Compound; Space group; Case; Theory; Remark; Result; experiment
cubic SrSnO3; -; -; vdW-DF-cx; -; theoretical band gap 0.73 eV; SrSnO3 (Pnma): band gap 4.16 eV
Ni11Ge2Se4; P4mm; -; rev-vdW-DF2; -; "lattice constant a 3.602 Å; lattice constant c 18.15 Å; density 7.803 g/cm³; mean distance to the nearest neighbour 2.387 Å; shortest distance from Ni to its first shell of neighbours 2.289 Å; longest distance from Ni to its first shell of neighbours 2.635 Å"; -
CaTiO3; R3m; -; SevenNet-l3i5 (machine-learned potential); -; formation energy -3.09 eV per atom; CaTiO3 (Pnma): formation enthalpy -1660.6 kJ/mol, or -3.4422 eV/atom (298 K)
LaBi; Fm-3m; -; DFT (PBEsol); -; bulk modulus 53 GPa; bulk modulus 52 GPa (rock salt (B1), powder, high-pressure synchrotron XRD)
W2Ti2STe7; Cm; -; r2SCAN meta-GGA; doubtful: it includes the strain energy of another functional's geometry; formation energy -0.41 eV per atom; -
CoNiGeSi; P21; (010) in-plane biaxial strain of +1.5%; DFT (PBEsol); -; "longest distance from Si to its first shell of neighbours 2.889 Å; strain normal to the (010) plane -1.367 %"; -
NaFeAs; P4/nmm; -; WC; doubtful; volume 17.2 Å³ per atom; -
K2AlBZrO6; R3m; -; DFT (PBE); without LO-TO splitting; highest zone-center phonon frequency 1091 cm⁻¹; -
PbNaO2; P4/mmm; -; DFT (PBE); -; volume 14.3 Å³ per atom; -
InGa5N6; Cm; -; PBEsol+D3(BJ); -; theoretical band gap 1.25 eV; -
Cu6S5Se; P3m1; -; DFT (PBEsol); -; "density 4.962 g/cm³; mean distance to the nearest neighbour 2.225 Å; lattice constant a 3.606 Å; lattice constant c 18.44 Å; mean distance from the Cu site to its 4 nearest neighbours 2.243 Å"; -
Cr3FeSi4; R3; -; MACE-MPA-0 (machine-learned potential); -; lowest optical phonon at the zone centre (negative if imaginary) 143.4 cm⁻¹; -
Sn2Pt2SSe7; P3m1; -; rev-vdW-DF2; -; formation energy -0.36 eV per atom; -
perovskite BaZrS3; Pnma; -3% biaxial strain in the (010) plane; PBE0@PBE; -; theoretical band gap 2.41 eV; unstrained BaZrS3 (perovskite, Pnma): band gap 1.73 eV (direct, UV-Vis and photoluminescence)
Ba2BiNbO6; P4/mmm; at a pressure of 4 GPa; DFT (PBEsol); -; theoretical band gap 0.00 eV; Ba2BiNbO6 (double perovskite, R-3): band gap 2.8 eV (film, 300 K, UV-vis-NIR absorption)
Cu3F2Br4; I4/mmm; -; PET-MAD-S 1.6 (machine-learned potential); -; "shear modulus (Hill average) 15.26 GPa; Young's modulus (Hill average) 40.36 GPa; elastic constant C11 55.36 GPa; elastic constant C12 20.04 GPa; elastic constant C13 19.88 GPa; elastic constant C33 134.1 GPa"; -